Simulation summary

Crystal, Space group, Case, Functional, Volume per atom [A^3/atom], measured
NaYBe2F8, I-4, -, HSE06, 10.7, -
GaVO4, "I-4, #82", -, PBE, 20.9, -
KCuZnTe2, Cccm, -, r²SCAN, 27.6, -
Be11C4N2, "P-4m2, #115", -, r2SCAN+rVV10, 6.8, -
Ca4Ag4Al, "I4/mmm, #139", -, PBEsol, 25.5, -
TiAuAl, "P6_3/mmc, #194", spin polarization neglected, r²SCAN, 16.2, -
BaMg2Cd6, "R-3m, #166", -, r²SCAN, 25.3, -
zinc-blende ZnS, F-43m, -, r²SCAN, 19.6, volume = 20.51 Å³/atom (diffraction)
Na2PdS2, Cmc21, -, HSEsol, 19.5, -
Cr4F11, "C2/c, #15", -, r²SCAN, 13.4, -
CaCoTc2O6, "R3, #146", -, r2SCAN+U, 11.2, -
RbSrTiNbO6, "Pm, #6", -, r²SCAN, 12.8, -